Computed values

In experiments on Li (bcc, Im-3m), the work function is 2.93 eV (298 K). DFT (LDA) gives the (0001) surface plane of hcp elemental lithium (5.0-Å-thick slab) a WF of 3.51 eV. As measured, bulk PbO (P4/nmm) has a smallest direct gap of 2.84 eV (300 K, optical absorption). PBE0@PBE gives a 2D slab of alpha-plumbous oxide (P4/nmm, no. 129) (2 monolayers) a calculated smallest direct gap of 3.894 eV. DFT (LDA) predicts that a 2D slab of CdI2-type hafnium(IV) sulfide (3 monolayers) has a hole conductivity effective mass (directional harmonic mean) of 0.244 m_0. DFT (r2SCAN) gives the (100) surface plane of magnesium cobalt oxide (MgCoO$_{2}$) (Pmn2$_{1}$, no. 31) (4.9-Å-thick slab) (remark: not the ground state) an electron affinity of 3.25 eV.